Computed values

formula & symmetry & system & method & result & lab value \\
\hline
LaMgGeF & P4/nmm & - & r²SCAN & effective mass of electrons in the (001) plane 0.23 m0; electron m* (∥ c) 1.5 m0 & - \\
orthorhombic Ge₂Hf₂IrRh & Pmc2₁, No. 26 & - & r²SCAN & Rh–Ge nearest-neighbor distance 2.48 Å; Ir–Ge nearest-neighbor distance 2.49 Å; Hf–Ge nearest-neighbor distance 2.79 Å & - \\
tetragonal Ga₂IrRuY & I4̄m2, No. 119 & 193Ir Mössbauer spectroscopy & r²SCAN & Ir Mössbauer isomer shift with respect to iridium metal -0.14 mm/s & - \\
cubic Cu₆MgO₈ & Fm3̄m, No. 225 & - & r²SCAN & Cu 3d contribution to N(E_F) in states per eV per Cu atom 0.17; O 2p contribution to N(E_F) in states per eV per O atom 0.16 & - \\
orthorhombic CuEuSn₂ & Cmcm, No. 63 & - & r²SCAN & number of 5d electrons per europium atom in filled states 1.7; occupied Eu 5d band center relative to the Fermi level -2.90 eV; number of 4f electrons per europium atom in filled states 6.9; occupied Eu 4f band center relative to the Fermi level -0.34 eV; number of 3d electrons per copper atom in filled states 9.7; occupied Cu 3d band center relative to the Fermi level -3.45 eV & - \\
orthorhombic red copper oxide (Cu₂O) & Cmcm, No. 63 & - & r²SCAN & distance to the convex hull 120 meV per atom; cohesion energy 3.94 eV atom⁻¹; volumetric mass density 6.06 g/cm³ & Cu2O (Pn-3m): cohesive energy = 1094.4 kJ/mol, or 3.7809 eV per atom (298 K); Cu2O (cubic, Pn-3m): density = 6 g/cm³ \\
tetragonal LuO₈V₂Y & I4̄m2, No. 119 & - & r²SCAN & energy separation between the two highest valence bands 0.06 eV & - \\
Ru(NH3)4(HSO3)2 & P21/c & - & r²SCAN+rVV10 & O–H nearest-neighbor distance 1.00 Å; N–H nearest-neighbor distance 1.02 Å; O–S nearest-neighbor distance 1.48 Å; Ru–N nearest-neighbor distance 2.14 Å & - \\
V13Cr3 & Amm2 & - & r²SCAN & V 3d contribution to N(E_F) in states per eV per V atom 1.02; Cr 3d contribution to N(E_F) in states per eV per Cr atom 0.71 & - \\
monoclinic AmBa₂CaO₆ & P2₁/c, No. 14 & - & r²SCAN & avg. Bader vol. (Ba) 23.8 Å3; avg. Bader vol. (Ca) 11.2 Å3; avg. Bader vol. (Am) 13.3 Å3; avg. Bader vol. (O) 14.7 Å3 & - \\
orthorhombic FeGeLiO₄ & Imma, No. 74 & - & r²SCAN+U & m_e* 2.80 m0 & - \\
tetragonal F₅MoOTl₂ & I4mm, No. 107 & - & r²SCAN+U+rVV10 & magnetization M 0.11 μB per atom & - \\
potarite (PdHg) & P4/mmm & - & r²SCAN & volume per atom 17.5 Å3/atom & volume = 16.91 Å³/atom (diffraction) \\
trigonal IrMg₆Rh₂ & P3̄m1, No. 164 & - & r²SCAN & number of 4d electrons per rhodium atom in filled states 8.9; occupied Rh 4d band center relative to the Fermi level -1.92 eV; number of 5d electrons per iridium atom in filled states 8.8; occupied Ir 5d band center relative to the Fermi level -1.98 eV & - \\
BaRuSbO6 & P312 & - & HSE & calculated band-gap energy 2.49 eV & - \\
C12H10Cl2N2S2 & Cc & - & r²SCAN+rVV10 & mean Bader charge on carbon atoms 0.07 e; mean Bader charge on hydrogen atoms 0.22 e; mean Bader charge on nitrogen atoms -1.28 e; mean Bader charge on sulfur atoms 0.03 e; mean Bader charge on chlorine atoms -0.25 e & - \\
orthorhombic Cu₂F₂O & Fddd, No. 70 & - & r²SCAN+U & Cu–O nearest-neighbor distance 1.90 Å; Cu–F nearest-neighbor distance 1.94 Å & - \\
monoclinic O₈SnV₃ & Cm, No. 8 & - & r²SCAN+U shifted to the HSE06 gap & calculated absorption threshold measured from the band-gap energy 0.00 eV; direct absorption edge (α = 10 μm⁻¹) 1.41 eV; direct absorption coefficient at 589 nm 17 per μm; ideal solar cell efficiency for a 0.5 μm thick absorber with direct absorption only 33.6 % & - \\
tetragonal B₂CaNiRu & I4̄m2, No. 119 & - & r²SCAN & perceptual lightness L* 72; colour parameter a* -1; colour coordinate b* 8; C*_ab 8 & - \\
tetragonal AuCa₂Pt₃Si₄ & P4̄m2, No. 115 & - & r²SCAN & product of resistivity and electron mean free path along the least favourable axis 48.4 ×10⁻¹⁶ Ω m² & - \\
tetragonal AgGaS₄Sn & I4̄, No. 82 & - & r²SCAN+rVV10 & single-crystal elastic constant C11 52.1 GPa; single-crystal elastic constant C12 23.1 GPa; single-crystal elastic constant C13 35.5 GPa; single-crystal elastic constant C33 53.9 GPa; single-crystal elastic constant C44 25.6 GPa; single-crystal elastic constant C66 20.8 GPa & - \\
BaDyCuTe3 & Cmcm & - & r²SCAN+rVV10 & avg. Bader vol. (Ba) 28.0 Å3; avg. Bader vol. (Dy) 17.3 Å3; avg. Bader vol. (Cu) 16.2 Å3; avg. Bader vol. (Te) 40.9 Å3 & - \\
monoclinic CsNbS₄Sr & P2₁/m, No. 11 & - & r²SCAN+rVV10 shifted to the HSE06 gap & direct absorption edge (α = 1 μm⁻¹) 3.42 eV; calculated absorption threshold measured from the band-gap energy 0.31 eV; direct absorption edge (α = 10 μm⁻¹) 3.55 eV; direct absorption coefficient at 589 nm 0.00 per μm; ideal solar cell efficiency for a 0.5 μm thick absorber with direct absorption only 1.6 % & - \\
tetragonal Bi₂Pd₉Sb & P4/mmm, No. 123 & - & r²SCAN & imaginary part of the interband dielectric function at 0.5 eV 37; imaginary part of the interband dielectric function at 0.75 eV 23; imaginary part of the interband dielectric function at 1 eV 22; imaginary part of the interband dielectric function at 1.25 eV 19; imaginary part of the interband dielectric function at 1.5 eV 30; imaginary part of the interband dielectric function at 2 eV 33 & - \\